## RuNiGaAl (P4mm), -3% biaxial strain in the (001) plane
r2SCAN results
average DOS within approximately ±0.2 eV of the Fermi level: 0.341 states/eV per atom
average electron speed at the Fermi level: 5.497 10⁵ m/s

## MgAg2GeTe4 (I-4)
PBEsol results
formation enthalpy: -0.22 eV atom⁻¹

## Al3P2As (P3m1)
LDA results
calculated lowest direct bandgap: 2.411 eV

## vacancy-ordered double perovskite PbCs2Cl6, under uniaxial strain of +0.75% in the [111] direction
PBE results
volume per atom: 35.4 Å3/atom
experiment: unstrained PbCs2Cl6 (Fm-3m): volume 31.39 Å³/atom (diffraction)

## GeS, ultrathin sheet, +2% equibiaxial in-plane strain
rVV10 results
E(ε) − E(0): 5.078 meV per atom
mean in-plane 2D stress (positive = tensile): 0.947 N/m

## M'-TaGdO4
PBE+U results
magnetization M: 1.17 μB per atom
experiment: TaGdO4 (C2/c): saturation moment per atom 1.147 μB (powder, saturating magnetisation at 2 K and 9 T)

## ordered VWSe3.5Te0.5 (P3m1)
LDA results
average DOS within approximately ±0.4 eV of the Fermi level: 0.431 states/eV per atom

## Mn3CoLi2O8 (R-3m), under uniaxial strain of +2% in the [11-20] direction
PBE results
remark: doubtful
average DOS within approximately ±0.4 eV of the Fermi level: 0.273 states/eV per atom
spin polarization near the Fermi level: -92.75 %